First-principles data

We ran r²SCAN+SOC on the (100) surface plane of Ba1 Si1 [Cmcm] (4.9 Å thick layer) and found that its calculated band gap E$_g$ is 0.0 eV.
When Al1 N3 Sc2 [Immm] is calculated with r2SCAN, the hole effective mass (harmonic mean over directions) is 0.404 m_0, the Hill shear modulus is 163.1 GPa, the Young's modulus E in the Hill approximation is 394.1 GPa, the polycrystalline Poisson's ratio ν (Hill average) is 0.208, the polycrystalline P-wave velocity is 10.24 km s⁻¹ and the transverse sound velocity v$_t$ of the polycrystalline aggregate is 6.217 km s⁻¹.
We ran MACE-MPA-0+D3(BJ) (machine-learned potential) on Ga1 O9 P3 [Cc] and found that its Hill shear modulus is 49.32 GPa, its Young's modulus E in the Hill approximation is 117.7 GPa, its ω$_{max}$(Γ) of the simulation cell is 1275 cm-1, its polycrystalline Poisson's ratio ν (Hill average) is 0.193, its polycrystalline P-wave velocity is 6.351 km s⁻¹ and its transverse sound velocity v$_t$ of the polycrystalline aggregate is 3.916 km s⁻¹.
When O substituting for N (next to 3 Nb, 2 Ta and 1 Zr) in ZrTa2Nb3N6 [Amm2] (8.33% O) is calculated with PBE, the lattice parameter along the a axis is 5.602 Å, the cell parameter along the b axis is 3.007 Å, the c is 15.63 Å, the mean distance between the dopant and its 6 nearest neighbours is 2.274 Å and the volumetric strain based on volume per atom is 0.381 %.
When the (110) surface plane of c-BN (16.7 Å thick layer) is calculated with PBE, the ionization potential (IP) is 6.7 eV.
When the (111) surface plane of fcc Ru (8.7 Å thick layer) is calculated with PBEsol, the WF is 5.1 eV. As measured, Ru (hexagonal close packed, P63/mmc) has a work function of 4.71 eV.
We ran PBEsol on C4 N4 Ta3 V1 Zr4 [P3m1] (remark: doubtful) and found that its magnetization M is 0.1 Bohr magnetons per atom.
When the (100) surface of Bi2Se3 [Pnma] (11.6 Å film) is calculated with PBEsol+D3 (remark: doubtful: it includes the strain energy of another functional's geometry), the surface energy per unit area is 0.4 J/m2.
When a nanosheet of 4Hb-TaSe$_2$ [P6$_3$/mmc] (thickness of 2 layers) is calculated with LDA (remark: doubtful), the WF is 5.7 eV.
When a nanosheet of 2H-SnS$_2$ [P$\bar{3}$m1] (thickness of 4 layers) is calculated with r²SCAN+D3(BJ), the electron affinity χ is 5.2 eV. Measurements on SnS2 (P-3m1) find an electron affinity of 4.16 eV (single crystal, 300 K, slight surface contamination, possible band bending, XPS and IPES).
We ran r2SCAN on Ga1 In3 N3 Sb1 [Pm] (remark: doubtful: it includes the strain energy of another functional's geometry) and found that its formation energy per atom is 0.0 eV/atom.
When Te substituting for Cl (site 1 of 3) in NbCl4 [C2/m] (1 in 24) is calculated with PBE+D3(BJ), the net spin magnetisation per cell is 0.999 μB and the maximum local spin moment is 0.350 μB.
We ran PBEsol on F incorporated on the O sublattice (F$_{O}$) (site 1 of 2) in Nb1 O8 Si2 Y1 [I$\bar{4}$] (1 out of 16) and found that its maximum local spin moment is 0.507 μB.
When ordered Ga$_{0.5}$Al$_{1.5}$O$_3$ [P1] is calculated with rSCAN, the calculated largest gap near E$_F$ is 4.499 eV and the calculated E$_{gap}$ (HOMO-LUMO) is 4.499 eV. In experiments on Ga0.5Al1.5O3 (alloy, R-3c), the band gap is 7.88 eV (film, XPS energy-loss onset).
When Ge1 Hf4 N8 Si1 [C2/m] is calculated with PBEsol, the conduction-band effective mass is 0.35 m_0.
We ran PBEsol on the (110) surface plane of Hf1 Ru2 Sc1 [P4/mmm] (6.8 Å thick layer) and found that its WF is 4.5 eV.
When the (001) surface plane of rock-salt CsCl (13.8 Å thick layer) is calculated with PBE (remark: doubtful: it includes the strain energy of another functional's geometry), the surface energy per unit area is 0.1 J/m2.
We ran PBE on Se incorporated on the P sublattice (Se$_{P}$) in Al1 Ga1 N1 P1 [Pmm2] (1 out of 8) and found that its near-Fermi-level density of states (DOS, window half-width ≈ 0.4 eV) is 0.070 states/eV per atom.
We ran r²SCAN+rVV10 on the (100) surface plane of Al2 Co1 Ni1 [P2$_1$] (13.7 Å thick layer) (remark: doubtful: it includes the strain energy of another functional's geometry) and found that its surface energy per unit area is 2.2 J/m2.
When the (100) surface plane of Mo2 Ta1 [Fmmm] (6.3 Å thick layer) is calculated with MACE-MPA-0 (machine-learned potential), the surface energy per unit area is 3.3 J/m2.
When a neutral N vacancy (site 1 of 6) in In5AlN6 [P3m1] (36-atom cell) is calculated with PBE, the average outward breathing displacement of the defect's nearest neighbours is 0.170 Å and the largest host-atom relaxation distance is 0.365 Å.
We ran B3LYP on a neutral Ti vacancy (V$_{Ti}$) in rutile (TiO$_2$) (supercell of 24 atoms) and found that its calculated largest gap near E$_F$ is 1.740 eV, its calculated E$_{gap}$ (HOMO-LUMO) is 1.379 eV, its net spin magnetisation per cell is 4 μB and its maximum local spin moment is 0.856 μB. Experiment gives undoped TiO2 (rutile, P42/mnm) a band gap of 3.0 eV (bulk).
When ordered Cd$_{0.5}$Zn$_{0.5}$Te [P3m1] is calculated with HSE06@PBE, the calculated band gap E$_g$ is 1.3 eV.
When the (11$\bar{2}$0) surface plane of Mo1 N2 Ta1 [P3m1] (4.6 Å thick layer) is calculated with PBEsol, the WF is 3.6 eV.